First-principles data

At the GGA-PBEsol level, NbCo2 (space group Fd-3m, no. 227) (same cell size and shape as NbRu2) shows a net magnetic moment μ of 0.9 μ_B/atom.
At the HSE06@PBE level, antifluorite Mg2Ge (space group Fm-3m, no. 225) shows a calculated lowest direct band-gap energy E_dir of 1.727 eV. In the lab, it shows a smallest direct gap of 1.64 eV.
At the GGA-PBEsol level, K3ClBr2 (space group P3m1, no. 156) (ordered P3m1 structure with 12% unlike-atom pairs) shows a cell volume per atom of 34 Å^3/atom.
At the GGA-PBEsol level, B-Nb2O5 (uniaxially strained by -1% along [010]) shows an electron effective mass of 1.13 m_0. Measurements on Nb2O5 (α) find an electron mass of 4 m_e (oxygen-deficient, n-type, Seebeck effect).
At the GGA-PBE level, Al5InSb6 (space group P31m) (+2% biaxial strain in the (0001) plane) shows a cell volume per atom of 32 Å^3/atom.
According to GGA-PBEsol, YGaN2 (space group P3m1, no. 156) (remark: doubtful) has a static relative permittivity of 14.
According to GGA-PBE, Mo (space group Im-3m) has a C44 of 99.54 GPa, an isotropic Poisson ratio (VRH) of 0.304, a speed of sound (longitudinal, polycrystalline) of 6.430 km s⁻¹, a polycrystalline shear wave velocity of 3.411 km s⁻¹ and an elastic Debye temperature θD of 452.2 K. Experiment gives it a C44 of 110 GPa (bcc, single crystal, 298 K), a Poisson's ratio of 0.32 (isotropic), a longitudinal speed of sound of 6250 m/s (298 K), a transverse speed of sound of 3.4 km/s (293 K) and a Debye temperature of 460 K (calorimetric, low-temperature specific heat).
At the GGA-PBEsol level, a 2D sheet of HfSn2STe4Se shows a ΔHf of -0.4 eV atom⁻¹.
At the rev-vdW-DF2 level, Sn5Cd3O8 (space group P4mm) (on the lattice of Sn5Zn3O8) shows an average nearest-neighbor distance of 2.207 Å and an average nearest-neighbor distance at the 4-coordinate Cd site of 2.205 Å.
At the LDA level, ordered In0.5Ga0.5Se (space group R3m, no. 160) (remark: without LO-TO splitting) shows a highest Γ-point phonon frequency of 274 1/cm.
At the GGA-PBEsol level, CoSe (space group P63/mmc, no. 194) (at 2 gigapascals) shows a cell volume per atom of 14 Å^3/atom. As measured, CoSe (P63/mmc) at ambient pressure has a volume of 15.12 Å³/atom (diffraction).
At the PET-OMAD-S (machine-learned potential) level, AgHg2GaS4 (space group Pmn21) shows a ΔHf of -0.4 eV atom⁻¹.